{"formula": "LiTiV₂F₁₅", "sg": "P2₁, monoclinic", "xc": "r²SCAN+U+rVV10", "energy cost of exfoliation per unit area (ΔE_exf) [meV Å⁻²]": 17.8}
{"formula": "Zr2Si", "sg": "I4/mcm", "case": "interstitial O", "xc": "DFT (r2SCAN)", "remark": "in a cell of 18 atoms", "O–host binding energy for a single guest atom [eV]": 4.43, "lattice volume expansion due to a single oxygen interstitial [Å³]": 8.0}
{"formula": "ZrGeSi", "sg": "Cmcm, orthorhombic", "xc": "DFT (PBEsol)", "incompressibility [GPa]": 129}
{"formula": "Sc₂Si₃ (010)", "sg": "Cmcm, orthorhombic", "xc": "DFT (r2SCAN)", "work function φ [eV]": 5.0}
{"formula": "Th₄Co₁₇Ir₃ (10-10)", "sg": "P-62m, hexagonal", "xc": "DFT (r2SCAN)", "surface energy [J/m2]": 1.9}
{"formula": "Be₅TiN₄", "sg": "Pnnm, orthorhombic", "xc": "hybrid DFT (HSE06)", "calculated Eg^dir [eV]": 1.75}
{"formula": "Ba₂MgTe₃", "sg": "Pnma, orthorhombic", "xc": "DFT (r2SCAN)", "cell volume per atom [Å³/atom]": 38}
{"formula": "CaMnGeO₅", "sg": "C2/c, monoclinic", "xc": "r²SCAN+U", "maximum on-site magnetic moment [μB]": 2.50, "saturation magnetization [T]": 0.00, "min(E_non-FM) − EFM [meV per magnetic atom]": -18}
{"formula": "Li2CdTe2", "sg": "R3m", "xc": "r²SCAN+rVV10", "cell volume per atom [Å³/atom]": 28}
{"formula": "thallium monosulfide", "sg": "C2/c, monoclinic", "xc": "r²SCAN+rVV10", "cell volume per atom [Å³/atom]": 27, "measured": "TlS (I4/mcm): volume = 25.76 Å³/atom (diffraction)"}
{"formula": "Y₈AgIn₇O₂₄ (011)", "sg": "P-1, triclinic", "xc": "DFT (r2SCAN)", "surface energy [J/m2]": 1.2}
{"formula": "Pb₁₅TcO₁₆", "sg": "P4mm, tetragonal", "xc": "r²SCAN+rVV10", "ΔHf [eV per atom]": -1.2}
{"formula": "GdBi₇In₈S₂₄", "sg": "Cm, monoclinic", "xc": "hybrid DFT (HSE06)", "calculated electronic band gap [eV]": 2.0}
{"formula": "Sc₃WRe₅ (10-14)", "sg": "R-3m, rhombohedral", "xc": "DFT (r2SCAN)", "surface energy [J/m2]": 2.9}
{"formula": "CsW₂O₆", "sg": "Cmmm, orthorhombic", "xc": "DFT (r2SCAN)", "cell volume per atom [Å³/atom]": 15}
{"formula": "HfRe (110)", "sg": "Fd-3m, cubic", "xc": "DFT (PBEsol)", "work function φ [eV]": 4.3}
{"formula": "CaMg₂Be₂Mo₂N₆", "sg": "P-3m1, trigonal", "xc": "hybrid DFT (HSE06)", "calculated Eg^dir [eV]": 2.12, "calculated energy gap including spin-orbit interaction [eV]": 0.99}
{"formula": "ZrTcN₃ (131)", "sg": "Cmcm, orthorhombic", "xc": "DFT (r2SCAN)", "surface energy [J/m2]": 1.3}
{"formula": "Cu₃Mg₅CoO₉", "sg": "P-1, triclinic", "xc": "hybrid DFT (HSE06)", "ΔHf [eV per atom]": -1.9}
{"formula": "neodymium aluminate", "sg": "Imma, orthorhombic", "xc": "DFT (r2SCAN)", "remark": "without LO-TO splitting", "highest-frequency Γ mode without LO–TO splitting [cm^-1]": 776}
{"formula": "Cs₃KSn₄P₄", "sg": "P6₃mc, hexagonal", "xc": "hybrid DFT (HSE06)", "calculated Eg^dir [eV]": 1.10, "calculated energy gap including spin-orbit interaction [eV]": 1.09}
{"formula": "AcNi₂As₂", "sg": "Pnma, orthorhombic", "xc": "DFT (r2SCAN)", "mass density [g cm⁻³]": 8.72, "E_hull (compound itself excluded from the hull) [meV/atom]": 1, "E_coh [eV per atom]": 4.60, "density of states at the Fermi level [per eV per atom]": 0.43}
{"formula": "TaWC2", "sg": "P63/mmc", "case": "(10-10) surface", "xc": "DFT (r2SCAN)", "surface energy [J/m2]": 2.2}
{"formula": "Ta₃CdP₂S₂", "sg": "P-6m2, hexagonal", "xc": "DFT (r2SCAN)", "incompressibility [GPa]": 92}